| crystal | symmetry | case | functional | remark | theoretical smallest valence-to-conduction band gap at the same k-point [eV] | experiment |
|---|---|---|---|---|---|---|
| hexagonal AgGeLa3S7 | P6_3, #173 | - | HSE06@PBE | - | 3.582 | band gap = 2.5 eV (hexagonal) |
| WSeTe | P-6m2 | - | GW (G0W0 from PBE) | - | 1.022 | - |
| trigonal C2K2Pd | P-3m1, #164 | - | GGA-PBE | - | 1.435 | smallest direct gap = 2.55 eV (powder, diffuse reflectance) |
| 1T-SSeSn | - | - | GW (G0W0 from PBE) | - | 1.846 | - |
| rhombohedral BiO6Sr2Ta | R-3, #148 | (0001) plane strained biaxially by +1% | r²SCAN | - | 2.692 | - |
| hexagonal MoS2Te2W | P-6m2, #187 | - | LDA | doubtful: the gap is so narrow that the bands may be crossed or inverted | 0.397 | - |
| orthorhombic GeO8Ti3 | Cmmm, #65 | (010) plane strained biaxially by -2.4% | GFN1-xTB (tight binding) | - | 1.885 | - |
| rock-salt BrCs | Fm-3m, #225 | (001) plane strained biaxially by -1.5% | GW (G0W0 from LDA) | - | 6.613 | unstrained BrCs (Pm-3m): band gap = 7.3 eV |
| rhombohedral O6Pb2SnTi | R3m, #160 | - | MS2 | - | 2.668 | - |
| In3PAs2 | P3m1 | - | HSE | - | 0.486 | In3PAs2 (alloy, F-43m): band gap = 0.7 eV (0 K, transmission edge and photoluminescence) |
| GaTaAs2I2 | Pm | at 1 GPa | HSEsol | - | 0.871 | - |
| trigonal Cd2SeTe | P3m1, #156 | -3% [1-100] uniaxial strain | AM05 | doubtful: the gap is so narrow that the bands may be crossed or inverted | 0.117 | - |
| YSc4InN6 | P4mm | - | HSE03 | - | 0.927 | - |
| GeSb2Se2Te2 | - | 2D slab | GGA-PBE | - | 0.780 | - |
| Sc2GaAlO6 | P-6m2 | -1.2% biaxial strain in the (0001) plane | GGA-PBEsol | - | 3.380 | - |
| GeS3Se3Sn2 | - | 2D slab | r²SCAN | - | 1.429 | - |
| tetragonal AsIn2P | P-4m2, #115 | - | HSE | - | 0.924 | - |
| trigonal O4SiTi | P-3m1, #164 | under 2 GPa | r²SCAN | - | 3.759 | - |
| rhombohedral NaNbO3 | R3m, #160 | - | r²SCAN | - | 3.876 | NaNbO3 (Pbcm): smallest direct gap = 4.45 eV (295 K, spectroscopic ellipsometry) |
| SeZn | - | 2D slab | GGA-PBE | - | 1.199 | - |
| trigonal AlGa2N3 | P3m1, #156 | P3m1 chemical order, 17% hetero-pairs | GGA-PBE | - | 2.361 | AlGa2N3 (alloy, P63mc): band gap = 4.09 eV (film, photoluminescence peak) |
| hexagonal MoSn2 | P6_222, #180 | - | LDA | - | 0.321 | - |
| SnAl2HfO6 | P4/mmm | - | HSE06@PBE | - | 3.169 | - |
| trigonal MgO2Zn | P3m1, #156 | uniaxial ε_[0001] = -3%, ε⊥ = 0 | GLLB-SC | - | 4.047 | MgO2Zn (alloy, P63mc): band gap = 4.5 eV (film) |
| tetragonal GeO6PbTi2 | I4mm, #107 | (001) plane strained biaxially by -3% | MS2 | - | 2.737 | - |
| trigonal Ga2InO6Sc | P3m1, #156 | - | r²SCAN0 | - | 4.770 | - |
| InGaSe2 | - | sheet, -0.75% biaxial strain in its plane | HSE06+D3(BJ) | - | 2.708 | - |
| trigonal Al2As3Ga | P3m1, #156 | in the unit cell of GaAl2P3 | PBEsol0 | - | 3.083 | - |
| orthorhombic O6Pb2SnZr | Pmm2, #25 | - | HSE06@PBE | - | 3.688 | - |
| WO3 | Pm-3m | - | HSE | - | 2.757 | WO3 (P21/c): smallest direct gap = 3.5 eV (direct optical gap, photoelectrochemical) |
| BaSrHf2O6 | P4/mmm | - | GGA-PBEsol | - | 3.928 | - |
| trigonal SSe3W2 | P3m1, #156 | uniaxial ε_[1-100] = +1.5%, ε⊥ = 0 | rVV10 | - | 1.084 | - |